Simulation summary

Crystal  Space group  System  Functional  Remark  Result  experiment
niobium mononitride (NbN)  P-6m2  -  r2SCAN meta-GGA  -  a 2.952 Å; lattice constant c 2.875 Å  -
zinc-blende-type AlN alloyed with La at a cation fraction of 25%  -  relaxed lattice parameters and positions (zero stress), one Al36La12N48 SQS, no configurational averaging  r2SCAN meta-GGA  not checked against measurements  lattice constant a 4.660 Å  -
rs-GaN doped with 8.33 cation% Zn and 8.33 anion% O  -  relaxed lattice parameters and positions (zero stress), one Ga44Zn4N44O4 SQS, no configurational averaging  r2SCAN+rVV10  not checked against measurements  lattice constant a 4.220 Å  -
wurtzite AlN with Mg on 16.7% of the cation sites and Ti on 16.7% of the cation sites  -  (0001) film at +1% biaxial strain, one quasi-random Al32Mg8Ti8N48 cell  r2SCAN+rVV10  not checked against measurements  lattice constant a 3.217 Å; c 4.956 Å  -
hafnium platinum silicide (HfPtSi)  Pnma  lattice parameters b < a < c  r2SCAN meta-GGA  -  a 6.565 Å; b 3.886 Å; lattice constant c 7.526 Å  a = 6.55, b = 3.881, c = 7.505 Å (quoted from experiment, on the paper's own axes)
polar orthorhombic (Pca21) Hf0.5Zr0.5O2 with Ga on 6.25% of the cation sites and compensating vacancies on 1.56% of the O sites  -  (001) thin film under +1% biaxial strain, one quasirandom Hf15Zr15Ga2O63 supercell  r2SCAN+rVV10  not checked against measurements  lattice constant a 5.296 Å; lattice parameter b 5.077 Å; c 5.031 Å  -
polar o-HfO2 with 6.25% of the cations replaced by Ce  -  (111) thin film under +3% biaxial strain, one quasirandom Hf30Ce2O64 supercell  DFT-LDA  not checked against measurements  lattice constant a 5.265 Å; lattice parameter b 5.074 Å; c 5.076 Å  -
Mo  Im-3m  under a constant hydrostatic pressure of 4 GPa  DFT (PBEsol)  -  a 3.116 Å  Mo (body-centred cubic, Im-3m) at ambient pressure: a = 3.147 Å
rock salt Al0.67Sc0.33N with Be on 4.17% of the cation sites and O on 4.17% of the anion sites  -  stress-free, one quasi-random Al30Sc16Be2N46O2 cell  r2SCAN meta-GGA  not checked against measurements  lattice constant a 4.219 Å  -
zinc blende AlN with Ca on 18.8% of the cation sites and compensating vacancies on 6.25% of the N sites  -  stress-free, one quasi-random Al39Ca9N45 cell  DFT-LDA  not checked against measurements  lattice constant a 4.499 Å  -
ZnO (wurtzite), Cd content 33.3% of cation sites  -  relaxed lattice parameters and positions (zero stress), one Zn32Cd16O48 SQS, no configurational averaging  r2SCAN meta-GGA  not checked against measurements  lattice constant a 3.361 Å; c 5.365 Å  -
layered Ruddlesden-Popper perovskite Sr4Zr3O10  -  SG P21/c, stress = 0, ideal RP axes a ≤ b  DFT (PBEsol)  the Ruddlesden-Popper cell can't hold tilts that may lower it  a 4.100 Å; b 4.100 Å; lattice constant c 28.967 Å; volume per formula unit 243.49 Å^3  -
Zn/Zr co-doped zinc-blende GaN (16.7% Zn and 16.7% Zr, as fractions of cation sites)  -  relaxed lattice parameters and positions (zero stress), one Ga32Zn8Zr8N48 SQS, no configurational averaging  DFT (PBEsol)  not checked against measurements  lattice constant a 4.588 Å  -
ZnO with dual cation substitution by Na (4.17%) and Sc (4.17%) in the layered-hexagonal (h-BN-type) phase, layers held planar  -  relaxed lattice parameters and positions (zero stress), one Zn44Na2Sc2O48 SQS, no configurational averaging  r2SCAN meta-GGA  not checked against measurements  lattice constant a 3.442 Å; c 4.469 Å  -
anion-substituted WZ ZnO ([S] = 2.08% of anions)  -  Zn48O47S supercell, zero stress  r2SCAN meta-GGA  not checked against measurements  lattice constant a 3.246 Å; c 5.233 Å  -
A15 SbTa3  -  -  r2SCAN meta-GGA  -  a 5.269 Å  a = 5.259 Å (A15)
Ca-Ti co-doped wurtzite AlN with 8.33% Ca and 8.33% Ti on the cation sites  -  (0001) thin film under +3% biaxial strain, one quasirandom Al40Ca4Ti4N48 supercell  r2SCAN+rVV10  not checked against measurements  lattice constant a 3.275 Å; c 4.890 Å  -
polar orthorhombic (Pca21) ZrO2 with Be on 3.12% of the cation sites and compensating vacancies on 1.56% of the O sites  -  stress-free, one quasi-random Zr31BeO63 cell  r2SCAN+rVV10  not checked against measurements  lattice constant a 5.270 Å; lattice parameter b 5.077 Å; c 5.073 Å  -
wurtzite Al0.75Sc0.25N with La on 8.33% of the cation sites  -  (0001) film at 0% biaxial strain, one quasi-random Al32Sc12La4N48 cell  DFT (PBEsol)  not checked against measurements  lattice constant a 3.297 Å; c 5.075 Å  -
Ca-substituted perovskite SrTiO3 (4 Ca on Sr sites per 8 formula units)  -  one special quasirandom structure, (110) film biaxially strained by -2%, Pm phase, pseudocubic a ≤ b  DFT (PBEsol)  not checked against measurements; for one orientation of the dopants  a 3.829 Å; b 3.878 Å; lattice constant c 3.786 Å; volume per formula unit 56.18 Å^3  -
wurtzite Ga0.75Sc0.25N with O on 12.5% of the anion sites and compensating vacancies on 4.17% of the cation sites  -  stress-free, one quasi-random Ga34Sc12N42O6 cell  r2SCAN+rVV10  not checked against measurements  lattice constant a 3.281 Å; c 5.162 Å  -
B19 AuCd  -  -  RPBE  -  a 4.8837 Å; b 3.3014 Å; lattice constant c 5.0073 Å  a = 4.766, b = 3.151, c = 4.859 Å (on the paper's own axes)
polar orthorhombic (Pca21) ZrO2 with Mg on 3.12% of the cation sites and compensating vacancies on 1.56% of the O sites  -  (111) thin film under +1% biaxial strain, one quasirandom Zr31MgO63 supercell  DFT-LDA  not checked against measurements  lattice constant a 5.227 Å; lattice parameter b 5.039 Å; c 5.053 Å  -
rutile TiO2  -  (001) film strained 25% of the way to the lattice of IrO2, space group P42/mnm, the ideal rutile cell's axes a ≤ b  r2SCAN+rVV10  not checked against measurements  a 4.556 Å; b 4.556 Å; lattice constant c 2.962 Å; volume per formula unit 30.75 Å^3  -